DFT results

PBE run on SnSi4Ge5 (I-4m2, No. 119) finished: me* = 0.24 m₀
PBEsol run on ScAl7N8 (Cm, No. 8), [100]–[001] shear strain: +4.5% finished: average distance from each atom to its closest neighbor = 1.896 Å, minimum first-shell distance around Sc = 2.038 Å, longest Sc bond length in the first coordination shell = 2.064 Å
PBE+D3 run on Si3Ge8C (Pm, No. 6) finished: density of electronic states g(E) within roughly 0.4 eV on either side of the Fermi level = 0.092 states/eV per atom
GW (G0W0 from PBEsol) run on HfZrTi2O8 (I-4, No. 82) finished: calculated lowest direct bandgap = 5.131 eV
PET-OMAD-S (machine-learned potential) run on Ni3PtSi4 (Pm, No. 6), [001] axis strained uniaxially by -2.4% finished: V/N = 12.5 Å3/atom
MACE-MPA-0 (machine-learned potential) run on L12 Pt3Fe (remark: not the ground state) finished: lowest ω_opt(Γ) (< 0 if imaginary) = 116.1 cm-1
RPBE run on simple cubic Sb finished: V/N = 30.8 Å3/atom [measured: volume 31.55 Å³/atom (diffraction)]
LDA run on Zn4S2SeTe (P3m1), P3m1 order with 10% unlike pairs (remark: doubtful: it includes the strain energy of another functional's geometry) finished: formation energy from the elements = -0.62 eV atom⁻¹